In3AuP4 (Pmmm) by PET-MAD-S 1.6 (machine-learned potential) -> heat of formation 0.28 eV/atom
CaMnC2O6 (R-3), on the lattice of CaMgC2O6 by r²SCAN -> electron effective mass m* 1.48 m_e
Cr2Tl (I4/mmm) by r²SCAN -> mean density of states in a window of roughly ±0.2 eV centred on E_F 0.786 states/eV per atom, ⟨v_F⟩ 3.512 10⁵ m/s
In3AlO6 (R3), -0.8% biaxial strain in the (0001) plane by HSE06@PBE -> calculated bandgap energy 3.60 eV
B1 scandium mononitride by WC -> volume per atom 11.2 A^3/atom; vs observed: volume = 11.39 Å³/atom (diffraction)
In6AlAs4Sb3 (R3m), +1% biaxial strain in the (0001) plane by GGA-PBEsol -> volume per atom 31.1 A^3/atom
HfTi2NiSi4 (Pm), -3% biaxial strain in the (010) plane by DFT-LDA -> mean density of states in a window of roughly ±0.2 eV centred on E_F 0.512 states/eV per atom
WMo2S6, sheet, +1.6% biaxial strain in its plane by GGA-PBEsol -> electron affinity 4.35 eV
tungsten trisulphide (P4/ncc) by GGA-PBEsol -> mass per unit volume 4.822 g cm⁻³, mean nearest-neighbour distance 2.195 Å, lattice constant a 5.790 Å, c-axis length 11.51 Å, shortest interatomic distance involving W 2.113 Å
Nb1 Se3 Ta1 (P2_1/m), under an applied pressure of 6 GPa by GGA-PBE -> mean density of states in a window of roughly ±0.2 eV centred on E_F 0.396 states/eV per atom
Li2TaNbO6 (R3) by GGA-PBEsol (remark: doubtful) -> electron effective mass m* 1.22 m_e
Pb1 S1 Sn1 Te1 (C2/m), uniaxial strain ∥ [010]: +1% by HSE -> calculated bandgap energy 0.45 eV
cubic AlLaO3 by r²SCAN -> heat of formation -3.62 eV/atom; vs observed: AlLaO3 (perovskite, R-3c): formation enthalpy = -1801.6 kJ/mol (298 K)
Br5 K3 Na2 (I4/mmm) by PET-MAD-S 1.6 (machine-learned potential) -> heat of formation -1.98 eV/atom
Ba2 H6 Pt1 (Cmce) by GGA-PBEsol -> heat of formation -0.59 eV/atom
h-boron nitride (P6_3/mmc), uniaxial [1-100] strain of +1.6%, laterally clamped by non-SCC DFTB+LJ (tight binding) -> calculated lowest direct band-gap energy E_dir 3.377 eV; vs observed: BN (hexagonal (layered), P63/mmc): smallest direct gap = 6.42 eV (film, 300 K, photocurrent excitation spectroscopy)